[PBE+D3(BJ)] WNbS2Se2 (P-6m2), +3% (0001) biaxial strain: lattice constant a = 3.370 Å, c-axis length = 12.28 Å, ρ = 6.859 g/cm3, mean nearest-neighbour distance = 2.521 Å, shortest W–X distance (X in the first shell) = 2.459 Å, maximum first-shell W–neighbour separation r_max = 2.459 Å
[LDA] CdFeCs2Ge6N6 (Fm-3m): cell volume per atom = 28.3 Å³ per atom
[PBE] Au7Pt (Fm-3m): lowest optical phonon frequency at Γ (imaginary shown as negative) = 53.43 cm^-1
[PBEsol] ordered Mg0.75Zn0.25O (P4/mmm): theoretical smallest direct gap = 3.224 eV
[PBE0] ordered K0.6Na0.4Br (I4/mmm): theoretical band-gap energy = 5.88 eV
[PBEsol] Ti4NbZr3Si8 (Pmm2), -1.6% (001) biaxial strain: near-Fermi-level density of states (DOS, window half-width ≈ 0.4 eV) = 0.582 states/eV per atom
[PBEsol] ordered Sc0.8In0.2N (C2/m): vt (polycrystal) = 5.159 km/s, Debye temperature from elastic constants = 754.4 K
[PW91] PtAgCu3 (R3m): near-Fermi-level density of states (DOS, window half-width ≈ 0.2 eV) = 0.335 states/eV per atom
[SevenNet-0 (machine-learned potential)] NbTl3Se4 (I-43m), -2% (110) biaxial strain: ΔE vs. the undeformed cell = 0.591 meV per atom, average in-plane stress (tensile positive) = -0.176 GPa
[PBE] ordered Al3Si0.5Ge0.5 (P-6m2), +3% strain along [1-100], no Poisson relaxation: mean nearest-neighbour distance = 2.832 Å, shortest Ge–X distance (X in the first shell) = 2.844 Å, maximum first-shell Ge–neighbour separation r_max = 2.940 Å
[PBEsol] Mg3SSe2 (P3m1): cell volume per atom = 24.9 Å³ per atom
[PBE] wurtzite ZnTe (P63mc) (remark: without LO-TO splitting): top zone-centre optical mode = 171 cm^-1 [experimental value: ZnTe (F-43m): highest zone-centre phonon 176.8 cm⁻¹ (inelastic neutron scattering at room temperature)]
[GW (G₀W₀@PBE)] ordered Sc0.5Al0.5N (P3m1): theoretical smallest direct gap = 4.547 eV
[HSE06@PBE] SiO2 (P6222), +2% equibiaxial strain in (0001), other strain components zero: theoretical smallest direct gap = 7.428 eV [experimental value: unstrained SiO2 (P42/mnm): optical gap 8.75 eV (single crystal, 290 K, optical absorption threshold)]
[rVV10] SiGe (P63mc), started as P63mc (remark: doubtful: it includes the strain energy of another functional's geometry): enthalpy of formation = 0.05 eV/atom
[PET-OMat-S (machine-learned potential)] NiPt2ZrSi4 (Pm), under uniaxial strain of +1.2% in the [001] direction: cell volume per atom = 15.6 Å³ per atom
[GFN1-xTB (tight binding)] ZrWSe4 (P-6m2): near-Fermi-level density of states (DOS, window half-width ≈ 0.2 eV) = 0.223 states/eV per atom, G_VRH = 19.99 GPa, aggregate Young's modulus Y (VRH) = 52.90 GPa, C11 = 128.5 GPa, C12 = 44.71 GPa, C13 = 15.44 GPa
[GFN1-xTB (tight binding)] SnGe7Si2 (R3m): bulk elastic modulus = 68 GPa
[PBEsol] SrBa2TeO6 (R-3): electron effective mass = 0.47 m₀
[PET-OMat-S (machine-learned potential)] TiWO5 (I4mm): cell volume per atom = 18.0 Å³ per atom
[SevenNet-l3i5 (machine-learned potential)] PbGe2SiO8 (Pmmm): lowest optical phonon frequency at Γ (imaginary shown as negative) = -56.80 cm^-1
[PBE0@PBE] MgZn6O7 (Cm): theoretical band-gap energy = 3.34 eV
[r2SCAN] ScSbSe3 (R3m), at 8 GPa: lattice constant a = 3.773 Å, c-axis length = 27.05 Å, ρ = 6.029 g/cm3, mean nearest-neighbour distance = 2.631 Å, average distance from the Sc site to its 6 nearest neighbors = 2.774 Å
[r2SCAN] vacancy-ordered double perovskite TiRb2Cl6: ρ = 2.883 g/cm3, mean nearest-neighbour distance = 2.613 Å, lattice constant a = 9.980 Å, average distance from the Ti site to its 6 nearest neighbors = 2.351 Å [experimental value: density 2.92 g/cm³ (298 K), a = 9.94 Å (K2PtCl6 type (J1_1))]
[PBE] PtZrS2Se2, 2D slab (remark: doubtful): VBM depth below vacuum = 5.72 eV
[PET-OMat-S (machine-learned potential)] Hg5MgSe3Te3 (P3m1), constrained to the MgCd5Se3Te3 lattice: G_VRH = 12.43 GPa, aggregate Young's modulus Y (VRH) = 33.83 GPa, C11 = 59.68 GPa, C12 = 35.23 GPa, C13 = 27.78 GPa, C33 = 63.83 GPa
[SevenNet-l3i5 (machine-learned potential)] PbZrSr2O6 (P4/mmm): cell volume per atom = 15.2 Å³ per atom
[PBE+D3(BJ)] ordered In0.5Ga0.5Se (P-6m2): bulk elastic modulus = 29 GPa
[PBE] perovskite-type Rh3YB: cell volume per atom = 14.9 Å³ per atom [experimental value: volume 14.44 Å³/atom (diffraction)]
[rSCAN] MoTiCN (P3m1): theoretical band-gap energy = 0.00 eV
[WC] Hf2N2O (C2/m) (remark: doubtful: it includes the strain energy of another functional's geometry): enthalpy of formation = -2.49 eV/atom
[LDA] PrOCl (P4/nmm): magnetization M = 0.67 Bohr magnetons per atom